{"formula": "Cd3Se2Te", "sg": "Cmc2_1", "case": "+2% (010) biaxial strain, out-of-plane dimension fixed", "xc": "HSE06@PBE", "theoretical Eg (direct) [eV]": 0.967}
{"formula": "Bi2O2Se", "sg": "R-3m", "xc": "PBE+D3(BJ)", "a-axis length [angstrom]": 3.789, "unit-cell edge length c [angstrom]": 24.38, "density [g/cc]": 8.694, "average nearest-neighbor distance [angstrom]": 2.459}
{"formula": "Al2InGa3N3As3", "sg": "P31m", "xc": "MACE-MPA-0 (machine-learned potential)", "ΔEf [eV/atom]": -0.4}
{"formula": "RuNiCl6", "case": "ultrathin sheet", "xc": "LAK", "ionisation energy [eV]": 6.6}
{"formula": "SnGeSe2", "case": "sheet", "xc": "DFT (PBE)", "remark": "doubtful: the k-points may have missed a band edge, or a crossing of bands", "ionisation energy [eV]": 4.4}
{"formula": "Pd2Ni5", "sg": "R-3m", "case": "nonmagnetic calculation", "xc": "DFT (PBEsol)", "a-axis length [angstrom]": 2.579, "unit-cell edge length c [angstrom]": 42.75, "density [g/cc]": 10.25, "average nearest-neighbor distance [angstrom]": 2.461}
{"formula": "Sn2CGe", "sg": "P3m1", "case": "+1% axial strain in the [0001] direction", "xc": "DFT (PBE)", "mean lateral strain ε_lat [%]": -0.225}
{"formula": "ordered Ba0.5Ca0.5TiO3", "sg": "P4/mmm", "case": "ordered P4/mmm structure with 67% unlike-atom pairs", "xc": "DFT (PBEsol)", "V/N [Å^3/atom]": 12}
{"formula": "GeBi4Te7", "sg": "P-3m1", "xc": "SCAN", "remark": "doubtful: it includes the strain energy of another functional's geometry", "ΔEf [eV/atom]": -0.1, "expt.": "formation enthalpy = -191 kJ/mol (quantitative DTA)"}
{"formula": "ScGaGeSiO7", "sg": "P1", "xc": "HSE06 hybrid DFT", "theoretical Eg (direct) [eV]": 5.833}
{"formula": "Sr2NbTiO6", "sg": "P4/mmm", "case": "(001) plane strained biaxially by -1.5%", "xc": "DFT (PBEsol)", "a-axis length [angstrom]": 3.903, "unit-cell edge length c [angstrom]": 7.980, "density [g/cc]": 5.628, "average nearest-neighbor distance [angstrom]": 2.107, "shortest Sr–neighbor distance in the first coordination shell [angstrom]": 2.701, "longest Sr bond length in the first coordination shell [angstrom]": 2.883}
{"formula": "LaCu2", "sg": "P6/mmm", "xc": "DFT (PBE)", "electronic DOS in a window of about ±0.2 eV centered on the Fermi energy [states/eV per atom]": 0.618}
{"formula": "2H-SnS2", "sg": "P-3m1", "case": "+1% biaxial strain in the (0001) plane", "xc": "r²SCAN+rVV10", "remark": "without LO-TO splitting", "top zone-centre optical mode [1/cm]": 343, "expt.": "unstrained SnS2 (P-3m1): highest zone-centre phonon = 339 cm⁻¹ (single crystal, room-temperature far-infrared reflectivity)"}
{"formula": "MnTe", "sg": "P6_3/mmc", "xc": "DFT (PBEsol)", "average Fermi velocity [10⁵ m/s]": 3.315, "maximum local spin moment [μ_B]": 3.743, "expt.": "ordered moment = 4.35 μB (single crystal, for Mn, single-crystal neutron diffraction at 90 K)"}
{"formula": "Hf3TiS8", "sg": "P-4m2", "xc": "vdW-DF-C09", "remark": "doubtful: it includes the strain energy of another functional's geometry", "ΔEf [eV/atom]": -1.5}
{"formula": "Ga2BN3", "sg": "R3", "xc": "AM05", "V/N [Å^3/atom]": 9}